First-principles data

orthorhombic As1 Cu1 Te1 (Pnma, orthorhombic) by r²SCAN+rVV10 => bulk elastic modulus 63 GPa
Dy3Co3Cu (Cmcm) by r²SCAN => bulk elastic modulus 90 GPa
rhombohedral C1 Cd1 N2 (R3̄m, rhombohedral) by r²SCAN => bulk elastic modulus 99 GPa
orthorhombic Te3 Y2 (Fddd, orthorhombic) by r²SCAN => bulk elastic modulus 33 GPa
rhombohedral Ca1 Ni4 O8 (R3̄m, rhombohedral) by r²SCAN => bulk elastic modulus 108 GPa
rhombohedral Ga3 Se1 (R3̄m, rhombohedral) by r²SCAN => bulk elastic modulus 55 GPa
monoclinic B4 C1 (Cm, monoclinic) by r²SCAN => bulk elastic modulus 246 GPa [measured: B4 C1 (rhombohedral, R-3m): bulk modulus 254 GPa (298 K)]
cubic F6 Sn1 Ti1 (Fm3̄m, cubic) by r²SCAN => bulk elastic modulus 56 GPa
Pt2Bi3 (P63/mmc) by r²SCAN => bulk elastic modulus 103 GPa
tetragonal S2 Ta3 (I4/mmm, tetragonal) by r²SCAN+rVV10 => bulk elastic modulus 82 GPa
monoclinic K2 Pb2 Se3 (C2/c, monoclinic) by r²SCAN+rVV10 => bulk elastic modulus 19 GPa
tetragonal B2 Hf1 Ni2 (I4/mmm, tetragonal) by r²SCAN => bulk elastic modulus 254 GPa
HfNb2C2 (R-3m) by r²SCAN => bulk elastic modulus 235 GPa
trigonal Ba1 O9 Si4 (P321, trigonal) by r²SCAN => bulk elastic modulus 121 GPa
monoclinic ordered Mg₀.₅Hg₀.₅F₂ (P2₁/c, monoclinic) by r²SCAN+rVV10 => bulk elastic modulus 88 GPa
monoclinic Cl1 La3 Mn2 S6 (P2₁, monoclinic) by r²SCAN => bulk elastic modulus 44 GPa
monoclinic Mn4 O8 Sr1 (C2/m, monoclinic) by r²SCAN+U => bulk elastic modulus 83 GPa
YTiSbO6 (P312) by r²SCAN => bulk elastic modulus 162 GPa
trigonal H1 Si1 (P3̄m1, trigonal) by r²SCAN+rVV10 => bulk elastic modulus 25 GPa
BaCuTe2O7 (Ama2) by r²SCAN => bulk elastic modulus 91 GPa
tetragonal Ag6 Ge2 Sr1 (P4/mmm, tetragonal) by r²SCAN => bulk elastic modulus 78 GPa
CuCr2O4 (I41/amd) by r²SCAN+U => bulk elastic modulus 189 GPa [measured: bulk modulus 152 GPa (powder, 300 K, diamond-cell X-ray diffraction in helium)]
tetragonal Hf3 O10 Ra4 (I4/mmm, tetragonal) by r²SCAN => bulk elastic modulus 133 GPa
tetragonal Ba3 Bi2 O6 (I4/mmm, tetragonal) by r²SCAN+rVV10 => bulk elastic modulus 82 GPa
cubic C6 Cr21 Mo2 (Fm3̄m, cubic), spin-paired calculation by r²SCAN => bulk elastic modulus 316 GPa
tetragonal C4 Cr1 Ti4 (I4/m, tetragonal) by r²SCAN => bulk elastic modulus 200 GPa
Sc3GeS2 (Immm) by r²SCAN => bulk elastic modulus 94 GPa
trigonal Ca1 Mn1 Se2 (P3m1, trigonal) by r²SCAN+rVV10 => bulk elastic modulus 48 GPa
tetragonal F2 Sr2 Te1 (I4/mmm, tetragonal) by r²SCAN+rVV10 => bulk elastic modulus 53 GPa
B2 IrAl (Pm3̄m, cubic) by r²SCAN => bulk elastic modulus 252 GPa
monoclinic F4 Mn1 Tl1 (C2/c, monoclinic) by r²SCAN+U => bulk elastic modulus 38 GPa
HfZrN (P3m1), no spin by r²SCAN => bulk elastic modulus 171 GPa